DFT results

hexagonal GeNi2Zr in P63/mmc was studied in GAM, where its volume equals 14 Å^3/atom.
monoclinic AsF4Tl in C2 was studied in DFT-LDA, where its volume equals 17 Å^3/atom.
cubic GeO8SnZn4 in F-43m was studied in GGA-PBEsol, where its volume equals 11 Å^3/atom.
tetragonal CoTa2 in I4/mcm was studied in vdW-DF-cx, where its volume equals 15 Å^3/atom. Experimentally, it has a volume of 15.49 Å³/atom (diffraction).
rhombohedral CdGaSbSe in R3m was studied in GGA-PBEsol, where its volume equals 28 Å^3/atom.
Within PBEsol+D3, hexagonal AuCa2CuP2 in P-6m2 is found to have a volume of 19 Å^3/atom.
Within HSE06+D3(BJ), trigonal SSeTe2Zr2 in P3m1 is found to have a volume of 25 Å^3/atom.
Within GGA-PBEsol, orthorhombic Mn2NbV in Cmmm (remark: doubtful: it relaxed to a cell whose proportions differ from the given one's by over 8%) is found to have a volume of 13 Å^3/atom.